* ordered Ta₀.₅Nb₀.₅MoAs₂ (#2), superlattice period 2 + 2: PET-MAD-S 1.6 (machine-learned potential) V/N 17.1 Å^3/atom
* ordered ZnSe₀.₂₅S₀.₂₅Te₀.₅ (#156), superlattice period 2 + 2: Stillinger-Weber (force field) V/N 24.9 Å^3/atom
* VNbCN (#6): LAK V/N 10.3 Å^3/atom
* Mg₃In₃SiGe (#6), superlattice period 1 + 1: PET-MAD-S 1.6 (machine-learned potential) V/N 22.7 Å^3/atom
* Sc₂InN₃ (#156): DFT (PBEsol) V/N 14.6 Å^3/atom
* Cd₄AsPCl₂ (#6), superlattice period 2 + 2: DFT (PBEsol) V/N 28.0 Å^3/atom
* ordered Ba₀.₅Sr₀.₅ZrO₃ (#123), superlattice period 1 + 1: DFT (PBE) V/N 14.8 Å^3/atom
* ordered Si₂Sn₀.₅Ge₀.₅C (#6), superlattice period 1 + 1: DFT (PBE) V/N 17.0 Å^3/atom
* ordered Zr₀.₅Ti₀.₅Si (#31): DFT (PBE) V/N 16.4 Å^3/atom
* LiCuClBr (Pm), 2 + 2 superlattice: DFT-LDA V/N 20.4 Å^3/atom
* TaHfVC₂ (#160): MACE-MPA-0 (machine-learned potential) V/N 12.6 Å^3/atom
* 2H delafossite AgCoO₂: PET-OMat-S (machine-learned potential) V/N 11.2 Å^3/atom
* ordered Hf₀.₅Zr₀.₅VSiGe (#25), superlattice period 2 + 2: MACE-MPA-0 (machine-learned potential) (remark: doubtful: it relaxed to a cell whose proportions differ from the given one's by over 8%) V/N 16.7 Å^3/atom
* Al2PSb (R3m): DFT-LDA V/N 24.0 Å^3/atom
* NaLiTe (P4/nmm): DFT-LDA V/N 23.3 Å^3/atom; vs experiment: NaLiTe (Pnma): volume = 25.07 Å³/atom (diffraction)
* HfScV2Al4Sb4 (C222), 2 + 2 superlattice: DFT-LDA V/N 18.2 Å^3/atom